Task: estimate the HSEsol result for SnC (#186).
Answer: calculated bandgap 1.77 eV

Q: What does HSE06@PBE give for a sheet of Mo₂S₃Te (#8) (1 layer)?
A: The calculated E_g^dir is 2.042 eV.

Task: estimate the HSEsol result for an Al₂PAs(112̄0) slab (#160) (6.0 Å film).
Answer: calculated bandgap 0.95 eV

Task: estimate the LDA result for the point defect Pb_{Bi} in ZnBi (#61) (12.5% Pb).
Answer: length of lattice vector a 6.161 angstrom, cell length b 7.943 angstrom, c lattice constant 8.068 angstrom, ⟨d_NN⟩ (dopant site, 5-fold coordination) 2.854 angstrom and relative variation of the volume per atom -3.322 %

Q: What does LDA (VWN) give for MoTe2 (P21/m)?
A: The density of states within about 0.4 eV of the Fermi energy is 0.372 states/eV per atom.

Task: estimate the PBEsol result for the (0001) surface of AlGaO3 (R-3) (8.8 Å film).
Answer: calculated E_g^dir 3.697 eV
In the lab, AlGaO3 (alloy, R-3c) shows a band gap of 6.45 eV (film, XPS energy-loss onset).

Task: estimate the PBEsol result for CoPd₂Ni (#47).
Answer: average volume per atom 12.7 Å³ per atom

Q: What does PET-OMat-S (machine-learned potential) give for MoRu (#187)?
A: The average volume per atom is 14.7 Å³ per atom.